First-principles data

monoclinic ordered YGa₀.₅Al₀.₅N₂ (C2/m, No. 12) was studied in r²SCAN (remark: doubtful), where its mean electron mass equals 0.39 electron masses.

tetragonal AlMoTi₂ (P4/mmm, No. 123) was studied in HSE12s, where its calculated band gap equals 0.00 eV.

Within HSE06, tetragonal InIr₂U₂ (P4/mbm, No. 127) (remark: doubtful: it includes the strain energy of another functional's geometry) is found to have an energy of formation of -0.80 eV per atom.

Within EAM (force field), monoclinic Pt₄Pd₅ (C2/m, No. 12) is found to have a volume of 14.7 Å³ per atom.

Within optPBE-vdW, La2S2Te (R3m) is found to have a volume of 33.0 Å³ per atom.

Within G0W0+BSE, hexagonal PbSi₄O₉ (P6̄c2, No. 188) is found to have a binding energy of the lowest direct exciton of 0.912 eV and a refractive index at 589 nm with excitons of 1.879.

rhombohedral Al₄CuNi₂ (R3̄m, No. 166) was studied in MACE-MPA-0 (machine-learned potential), where its lowest optical phonon at the zone centre (negative if imaginary) equals 117.1 cm⁻¹.

Within HSE06+D3(BJ), hexagonal MoW₂S₆ (P6̄m2, No. 187) is found to have a calculated smallest direct gap of 1.906 eV.

trigonal Ni₃PdPt₂ (P3m1, No. 156) was studied in PBEsol, where its elastic constant C13 equals 151.8 GPa, its elastic constant C33 equals 379.2 GPa, its elastic constant C44 equals 79.72 GPa, its largest spin moment on one atom equals 0.840 μB, its Poisson's ratio (Hill average) equals 0.324 and its longitudinal speed of sound in a polycrystal equals 5.026 km/s.

Within HSE06, Pt5Ag3 (Amm2) (-0.5% biaxial strain in the (001) plane) is found to have a calculated band gap of 0.00 eV.

Within PBEsol+DMFT, VTiSe3Te (Cm) is found to have a calculated band gap of 0.00 eV.

monoclinic ordered PbHgSe₀.₅Te₁.₅ (Cm, No. 8) was studied in r²SCAN, where its energy of formation equals -0.32 eV per atom.

Within MACE-MPA-0 (machine-learned potential), rhombohedral HfZnO₃ (R3̄c, No. 167) is found to have a bulk modulus of 187 GPa.

NaSrRhF6 (P312) (+2.4% biaxial strain in the (0001) plane, other dimensions held) was studied in HSE06, where its mean distance to the nearest neighbour equals 2.083 Å, its shortest distance from Rh to its first shell of neighbours equals 1.991 Å and its longest distance from Rh to its first shell of neighbours equals 1.991 Å.

Within r2SCAN+rVV10, GeSi2C2 (R3m) is found to have an energy of formation of 0.13 eV per atom.

tetragonal Na₂HI (P4/mmm, No. 123) was studied in r2SCANh, where its calculated smallest direct gap equals 4.139 eV and its median energy of the optical transitions equals 7.822 eV.

Within MEAM (force field), tetragonal Pt₂Co (I4/mmm, No. 139) (+2% biaxial strain parallel to (001)) is found to have an energy relative to the unstrained cell of 9.246 meV/atom and a mean in-plane stress, positive in tension of 5.146 GPa.

trigonal Cu₂Au₃ (P3̄m1, No. 164) was studied in BEEF-vdW, where its volume equals 17.6 Å³ per atom.

Within r2SCAN-L, cubic AlY₃ (Pm3̄m, No. 221) is found to have a density of states within about 0.4 eV of the Fermi level of 1.089 states/eV per atom.

Within PBEsol, monoclinic Hf₃Si₅Ge (C2, No. 5) (keeping the Ti₃Si₅Ge lattice) is found to have a density of states within about 0.2 eV of the Fermi level of 0.332 states/eV per atom, a shear modulus (Hill average) of 139.1 GPa, a Young's modulus (Hill average) of 349.6 GPa, a Poisson's ratio (Hill average) of 0.257, a longitudinal speed of sound in a polycrystal of 6.585 km/s and a transverse speed of sound in a polycrystal of 3.767 km/s.

rhombohedral Sb₂Se₂Te (R3̄m, No. 166) (+2% strain applied along the [0001] axis) was studied in rVV10, where its energy relative to the unstrained cell equals 1.224 meV/atom and its uniaxial stress, positive in tension equals 0.639 GPa.

Within PBEsol, rocksalt zinc sulphide (R3̄m starting geometry) is found to have a volume of 15.8 Å³ per atom. In experiments on ZnS (P63mc), the volume is 19.81 Å³/atom (diffraction).

Within PBEsol, trigonal Ni₄Co₅Pt (P3m1, No. 156) is found to have a volume of 11.0 Å³ per atom.

trigonal Ni₂PtCo₃ (P3m1, No. 156) was studied in MACE-MPA-0 (machine-learned potential), where its shear modulus (Hill average) equals 103.0 GPa, its Young's modulus (Hill average) equals 264.5 GPa, its elastic constant C11 equals 374.9 GPa, its elastic constant C12 equals 142.6 GPa, its elastic constant C13 equals 112.1 GPa and its elastic constant C33 equals 359.8 GPa.